DFT results

- MnCu5As (P4/mmm), at 5 GPa: DFT-r2SCAN lattice parameter a 3.690 Å, lattice parameter c 6.765 Å, D_calc 8.068 g/cc, average nearest-neighbor distance 2.473 Å, shortest As nearest-neighbour distance 2.432 Å, d_max from As to its first coordination shell 2.432 Å
- Mg3Zn3S4Se2 (No. 156): DFT-PBEsol lattice parameter a 3.952 Å, lattice parameter c 19.47 Å, D_calc 3.500 g/cc, average nearest-neighbor distance 2.385 Å
- PrFeSiGe (No. 38), -3% uniaxial strain parallel to [001]: DFT-PBEsol lattice parameter a 4.079 Å, unit-cell parameter b 4.052 Å, lattice parameter c 16.27 Å, D_calc 7.348 g/cc, average nearest-neighbor distance 2.485 Å, shortest Fe nearest-neighbour distance 2.260 Å
- BaZrPbO5 (C2/c), +1% biaxial strain in the (100) plane: DFT-HSE06 lattice parameter a 7.393 Å, unit-cell parameter b 10.10 Å, lattice parameter c 7.952 Å, D_calc 6.293 g/cc, average nearest-neighbor distance 2.131 Å, shortest Pb nearest-neighbour distance 2.044 Å
- SnC2N2Se2 (No. 2), at 2 GPa: r2SCAN+rVV10 lattice parameter a 4.726 Å, unit-cell parameter b 5.757 Å, lattice parameter c 10.09 Å, D_calc 4.080 g/cc, average nearest-neighbor distance 1.493 Å, shortest Sn nearest-neighbour distance 2.206 Å
- Fe (No. 225), tetrahedral spin order: DFT-PBEsol lattice parameter a 3.426 Å, D_calc 9.224 g/cc, average nearest-neighbor distance 2.423 Å; vs expt.: Fe (Fm-3m): a = 3.577 Å (nanostructure); Fe (cubic): density 7.87 g/cm³
- TaSn4S7Se3 (P3m1): r2SCAN+D3(BJ) lattice parameter a 3.648 Å, lattice parameter c 30.11 Å, D_calc 5.345 g/cc, average nearest-neighbor distance 2.577 Å
- Mn3Fe3PtNi (No. 99): DFT-r2SCAN lattice parameter a 3.789 Å, lattice parameter c 7.448 Å, D_calc 9.104 g/cc, average nearest-neighbor distance 2.616 Å